Simulation summary

- InGa5Al2As8 (space group C2), at 4.5 GPa: r2SCAN meta-GGA V/N 22.2 Å3/atom
- MgCu2TiTe4 (space group I-42m): HSE06 hybrid DFT V/N 28.9 Å3/atom
- Ru₄Cu (space group Immm): DFT (PBEsol) V/N 13.1 Å3/atom
- PbGe₃Te₄ (space group R3m), at 3 GPa: DFT (PBEsol) V/N 26.9 Å3/atom
- FePt3Cd2 (space group P4/mmm): r2SCAN meta-GGA V/N 16.1 Å3/atom
- Ag2HgSiS3Te (space group Cm), -1% biaxial strain in the (010) plane: HSE06 hybrid DFT V/N 24.4 Å3/atom
- Cr₂Rh₃ (space group I4/mmm): r2SCAN meta-GGA V/N 12.8 Å3/atom
- Ca2Rh3Zn (space group R-3m), -1% uniaxial strain along [0001]: DFT (PBEsol) V/N 17.2 Å3/atom
- Mo₁₅Sn₂Se₁₉ (space group R3̄c), -3% biaxial strain in the (0001) plane: r2SCAN+rVV10 V/N 21.2 Å3/atom
- BaScCuSe₃ (space group Cmcm): SevenNet-l3i5 (machine-learned potential) V/N 24.5 Å3/atom
- TiMoTaO6 (space group P-31c), -3% uniaxial strain along [11-20]: DFT (PBEsol) V/N 10.9 Å3/atom
- In₂Ga₄TeS₃Se₂ (space group Cm): r2SCAN+D3(BJ) V/N 25.7 Å3/atom
- ordered InTe₀.₂₅S₀.₇₅ (space group C2/m), Cm order with 50% unlike pairs: r2SCAN meta-GGA V/N 27.5 Å3/atom
- wolframite InNbO₄, +1% biaxial strain in the (001) plane: HSE06 hybrid DFT V/N 12.2 Å3/atom [experimental value: unstrained InNbO4 (P2/c): volume 11.96 Å³/atom (diffraction)]
- Ti₂NbSiGe₅ (space group C2), at 2 GPa: MACE-MPA-0 (machine-learned potential) V/N 15.6 Å3/atom
- CuGeF₄ (space group C2/c), at 3 GPa: DFT (PBEsol) V/N 12.2 Å3/atom
- CuAsS₂ (space group R3m): DFT (PBEsol) V/N 19.9 Å3/atom
- NaNbO₃ (space group P4mm): r2SCAN meta-GGA V/N 12.4 Å3/atom [experimental value: NaNbO3 (Pbcm): volume 11.92 Å³/atom (diffraction)]
- NaAlSi (space group P4/nmm), -2% biaxial strain in the (001) plane: PET-OMat-S (machine-learned potential) V/N 20.4 Å3/atom [experimental value: unstrained NaAlSi (P4/nmm): volume 21.03 Å³/atom (diffraction)]
- Li2GeTe3 (space group Imm2): DFT (PBEsol) V/N 29.5 Å3/atom
- TaP (space group I4₁md): mBEEF V/N 15.3 Å3/atom
- Cd5SeTe4 (space group I-4m2): HSE06 hybrid DFT V/N 34.0 Å3/atom
- urea (CH4N2O) (space group P-421m): SevenNet-0+D3(BJ) (machine-learned potential) V/N 8.8 Å3/atom [experimental value: volume 9.11 Å³/atom (293 K, diffraction)]
- Li₄H₁₆As₃PC₄O₁₂ (space group P1): HSE06+D3(BJ) (remark: doubtful: the cell isn't fully relaxed) V/N 10.1 Å3/atom